First-principles data

Experimentally, CuBiOSe (P4/nmm) has a = 3.919, c = 8.907 Å (tetragonal ZrCuSiAs type, 300 K, powder XRD). When CuBiOSe (#129) is calculated with revTPSS, the unit-cell edge length a is 3.915 angstrom and the unit cell dimension c is 8.857 angstrom. In the lab, CsYZnSe3 (Cmcm) shows a band gap of 2.29 eV (orthorhombic, single crystal, (001) face). When CsYZnSe3 (Cmcm) is calculated with rev-vdW-DF2, the calculated VBM–CBM gap is 2.06 eV. Experimentally, NiF2 (P42/mnm) has a = 4.651, c = 3.084 Å (tetragonal). When rutile-type NiF$_{2}$ is calculated with LDA, the unit-cell edge length a is 4.545 angstrom and the unit cell dimension c is 2.991 angstrom. In experiments on AlFe (Pm-3m), the bulk modulus is 138 GPa (298 K, isothermal). We ran optB88-vdW on B2 AlFe and found that its compression modulus is 180 GPa. Measurements on AlCaSiN3 (alloy, Cmc21) find a band gap of 5.0 eV. We ran BLYP on AlCaSiN$_{3}$ (#9) and found that its calculated smallest direct gap is 3.49 eV. When RhGd (Pm-3m) is measured, the volume is 20.27 Å³/atom (diffraction). When CsCl-type RhGd is calculated with r²SCAN+rVV10, the atomic volume is 20.2 Å³/atom. Experimentally, NaScSe2O6 (Pnma) has an optical gap of 5.5 eV (298 K, UV-vis diffuse reflectance). When NaScSe$_{2}$O$_{6}$ (#62) is calculated with AM05, the calculated smallest direct gap is 3.91 eV. Measurements on YH2 (Fm-3m) find a formation enthalpy of -219.6 kJ/mol (quoted from Khatamian and Manchester's Y-H assessment). When δ-YH$_{2}$ is calculated with r²SCAN, the heat of formation is -0.80 eV/atom. As measured, ThRh3 (Pm-3m) has a volume of 18.17 Å³/atom (diffraction). When ThRh3 (Pm-3m) is calculated with PET-OMat (a learned potential that was trained on PBE), at its own relaxed structure and not DFT's, the atomic volume is 17.6 Å³/atom. When As$_{2}$O$_{5}$ (#19) is calculated with HSE06+D3, the calculated smallest direct gap is 4.03 eV. Experiment gives Ru2Ge3 (P-4c2) a = 5.709 Å (tetragonal Ru2Si3 type, x-ray diffraction). We ran GGA-PBE on Ru2Ge3 (P-4c2) and found that its unit-cell edge length a is 5.781 angstrom and its unit cell dimension c is 9.362 angstrom. In experiments on Hf2Cu (I4/mmm), a = 3.164, c = 11.153 Å (C11b). We ran optB88-vdW on MoSi2-type Hf2Cu (I4/mmm) and found that its unit-cell edge length a is 3.168 angstrom and its unit cell dimension c is 11.104 angstrom. When KBO2 (R-3c) is measured, a = 12.77, c = 7.35 Å. We ran vdW-DF-cx on KBO$_{2}$ (#167) and found that its unit-cell edge length a is 12.816 angstrom and its unit cell dimension c is 7.184 angstrom. Experimentally, CsSnI3 (Pnma) has a volume of 43.59 Å³/atom (300 K, diffraction). We ran LDA on CsSnI3 (Pnma) (remark: it relaxed far from the starting structure) and found that its atomic volume is 42.4 Å³/atom. Measurements on InBr (Cmcm) find a band gap of 2.13 eV (single crystal, 2 K, wavelength-modulated absorption). We ran HSE06, changed by as much as spin-orbit coupling changes the semilocal one on InBr (#63) (geometry: r2SCAN-rVV10) and found that its calculated VBM–CBM gap is 1.18 eV. When Mn$_{2}$BaAs$_{2}$ (#139) is calculated with r²SCAN+rVV10, the E$_{coh}$ is 4.05 eV/atom. As measured, EuSe (Fm-3m) has a saturation moment per atom of 3.5 μB. When rock-salt EuSe (#225) is calculated with r²SCAN+rVV10, the net spin moment is 3.50 Bohr magnetons per atom. As measured, Fe2O3 (R-3c) has a = 5.035, c = 13.749 Å (α, 298 K). When α-Fe$_{2}$O$_{3}$ (#167) is calculated with revPBE, the unit-cell edge length a is 5.051 angstrom and the unit cell dimension c is 13.993 angstrom. In experiments on TaPbSe2 (P-6m2), a = 3.44, c = 9.35 Å (diffraction). We ran HSE on TaPbSe$_{2}$ (#187) and found that its unit-cell edge length a is 3.450 angstrom and its unit cell dimension c is 9.409 angstrom. We ran RPBE on trirutile Ta$_{2}$ZnO$_{6}$ and found that its unit-cell edge length a is 4.840 angstrom and its unit cell dimension c is 9.300 angstrom. As measured, SnS (Pnma) has a formation enthalpy of -100 kJ/mol (298 K). When α-SnS (#62) is calculated with BEEF-vdW, with its ensemble's spread, the heat of formation is -0.50 eV/atom. We ran HSE06+D3 on K2NiF4-type ZrBa$_{2}$S$_{4}$ and found that its heat of formation is -2.22 eV/atom. In experiments on Sn4As3 (R-3m), the volume is 24.76 Å³/atom (diffraction). When Sn$_{4}$As$_{3}$ (#166) is calculated with MS2, the atomic volume is 25.2 Å³/atom. When GdCd$_{4}$O$_{10}$B$_{3}$ (#8) is calculated with HSE, the unit-cell edge length a is 7.943 angstrom, the unit-cell parameter b is 15.759 angstrom, the unit cell dimension c is 3.534 angstrom and the angle between the a and c axes is 100.30 degrees. Measurements on Re2O7 (P212121) find a = 5.448, b = 12.508, c = 15.196 Å (diffraction, on the paper's own axes). We ran LDA on Re$_{2}$O$_{7}$ (#19) and found that its unit-cell edge length a is 5.223 angstrom, its unit-cell parameter b is 12.036 angstrom and its unit cell dimension c is 15.013 angstrom. In the lab, SbSI (phase not stated) shows a formation enthalpy of -25.4 kcal/mol (vapour pressure measurement). When paraelectric SbSI is calculated with r²SCAN0, the heat of formation is -0.36 eV/atom. When AlLa (#63) is calculated with optB88-vdW, the unit-cell edge length a is 9.468 angstrom, the unit-cell parameter b is 7.756 angstrom and the unit cell dimension c is 5.762 angstrom. In the lab, Ga2CoO4 (spinel, Fd-3m) shows a static permittivity of 9.2 (single crystal, 0.2-9.2 GHz). We ran HSEsol on inverse spinel Ga$_{2}$CoO$_{4}$ (#74) and found that its static dielectric constant κ is 10.1. When Ba3MgTa2O9 (P-3m1) is calculated with LDA, the ion-clamped dielectric constant is 4.68. We ran GGA-PBE on WNa$_{3}$O$_{4}$Cl (#129) and found that its heat of formation is -2.11 eV/atom. When CuB2O4 (I-42d) is calculated with B3LYP, the heat of formation is -2.13 eV/atom. When MgCs2Ge3Se8 (P212121) is measured, a = 7.663, b = 12.724, c = 17.772 Å (293 K, diffraction, on the paper's own axes). When MgCs$_{2}$Ge$_{3}$Se$_{8}$ (#19) is calculated with rev-vdW-DF2, the unit-cell edge length a is 7.681 angstrom, the unit-cell parameter b is 12.568 angstrom and the unit cell dimension c is 17.928 angstrom.